Computed values

| compound | symmetry | experiment | theory | atomic volume [Å^3/atom] |
|---|---|---|---|---|
| InMgCsAs2 | C2/m, monoclinic | - | AM05 | 33 |
| CuCdHgGaSe4 | C2 | - | PET-OMat-S (machine-learned potential) | 26 |
| Cu2Pd5Ti | I4/mmm, tetragonal | - | PET-MAD-S 1.6 (machine-learned potential) | 14 |
| AuLa | Pnma, orthorhombic | - | r2SCAN | 28 |
| Hg3MgSTe3 | Amm2, orthorhombic | - | PET-MAD-S 1.6 (machine-learned potential) | 33 |
| Co2Sn3 | P63/mmc | - | SevenNet-l3i5 (machine-learned potential) | 19 |
| Mg6Ca3SbP2As3 | P31m, trigonal | - | PBEsol | 23 |
| Hg3ZnMg4F8 | R-3m, rhombohedral | - | PBEsol | 17 |
| Al2Pd11NiTa2 | I4/mmm, tetragonal | - | r2SCAN | 15 |
| CuK2Rb3As2 | R-3m, rhombohedral | - | GAM | 36 |
| MoZrN2 | Pnma, orthorhombic | - | PBEsol | 11 |
| Mn3Ge | Pm-3m, cubic | - | PET-OMat-S (machine-learned potential) | 12 |
| OsBiSe | P21/c | - | PBEsol | 21 |
| B2 TlLa | - | volume 30.49 Å³/atom (diffraction) | PBEsol | 30 |
| Rb2PoCl6 | I4/m, tetragonal | - | HSE06 | 33 |
| ordered Hg0.5Zn0.5Te | I-42d, tetragonal | - | Stillinger-Weber (force field) | 31 |